| Compound | Space group | System | Theory | Remark | Result | measured |
|---|---|---|---|---|---|---|
| Cs2PoCl2Br4 | I4/mmm | - | HSE06 | - | calculated largest spacing between adjacent energy levels near the Fermi level 3.579 eV; calculated ε(lowest unoccupied) − ε(highest occupied) 3.579 eV | - |
| ordered Mg0.6Cd0.2Hg0.2Se0.2Te0.8 | Cm | - | r²SCAN | - | hole effective mass (harmonic mean over directions) 0.358 m₀; polycrystalline shear modulus in the Voigt-Reuss-Hill approximation 13.96 GPa; E_VRH 37.49 GPa; alloy formation enthalpy from the Imm2 parent compounds Cd4HgSeTe4 and Mg4HgSeTe4 -3.417 meV per atom; ν_VRH 0.343; longitudinal acoustic velocity (polycrystalline average) 3.447 km s⁻¹ | - |
| Sr2SiO4 (distrontium silicate) | Fddd | (010) surface plane, 10.2 Å film | HISS | - | calculated lowest direct bandgap 4.669 eV | - |
| VAu3 | I4/mmm | Ni substituting for Au (site 1 of 2), 1 in 24 | PBEsol | - | energy of substitution 0.22 eV | - |
| MnFe2Si | Fm-3m | - | PBEsol | - | D(E) averaged from about 0.4 eV below to about 0.4 eV above E_F 0.817 states/eV per atom; DOS spin polarization near E_F 84.46 %; max. atomic spin moment m_s 2.412 μB | - |
| PtCs2Cl2Br2 | Pmm2 | selenium at the bromine position (Se_{Br}), 1 in 8 | r²SCAN | - | net spin magnetic moment per cell 1 μB; max. atomic spin moment m_s 0.377 μB | - |
| Co6Al5Ge | Cmmm | - | r²SCAN | doubtful | formation enthalpy -0.46 eV atom⁻¹ | - |
| SnCuAg2Se4 | I-42m | neutral antisite silver on the tin sublattice (Ag_{Sn}), 32-atom cell, from the pure elements | r²SCAN | - | defect formation energy 2.14 eV | - |
| CrW3B4 | P1 | gallium at the boron position (Ga_{B}) (site 4 of 4), 1 in 16 | r²SCAN | - | lattice parameter a 3.093 angstrom; unit-cell edge length b 3.125 angstrom; lattice parameter c 8.687 angstrom; mean distance between the dopant and its 2 nearest neighbours 2.086 angstrom; relative change in mean atomic volume 2.971 % | - |
| monoclinic tantalum(IV) telluride | C2/m | - | r²SCAN+D3(BJ) | - | calculated energy gap 0.00 eV | band gap 0 eV (metallic, no gap) |
| NbTi2Mg | P4/mmm | zirconium at the titanium position (Zr_{Ti}), 1 in 16 | PBEsol+DMFT | - | largest local d moment surviving at long times in the paramagnet 0.243 μB; maximum short-time (τ = 0) d-shell moment 1.766 μB | - |
| Zr3N4 (trizirconium tetranitride) | R-3m | (11-20) surface plane, 8.5 Å film | HISS | - | valence band maximum below the vacuum level 3.97 eV | - |
| Zn3Cd3S2Te2Se2 | Pm | - | PBEsol | - | formation enthalpy -0.53 eV atom⁻¹ | - |
| ZnCu6O8 | I4/mmm | fluorine at the oxygen position (F_{O}), 1 in 16 | r²SCAN | - | D(E) averaged from about 0.4 eV below to about 0.4 eV above E_F 0.460 states/eV per atom | - |
| monoclinic yttrium sesquioxide | C2/m | tantalum at the yttrium position (Ta_{Y}) (site 2 of 3), 1 in 18 | PBEsol | doubtful | max. atomic spin moment m_s 0.595 μB | - |
| Ni4PtLa2Sb3 | C222 | arsenic at the antimony position (As_{Sb}) (5-fold site), 1 in 9 | r²SCAN | - | D(E) averaged from about 0.4 eV below to about 0.4 eV above E_F 0.676 states/eV per atom | - |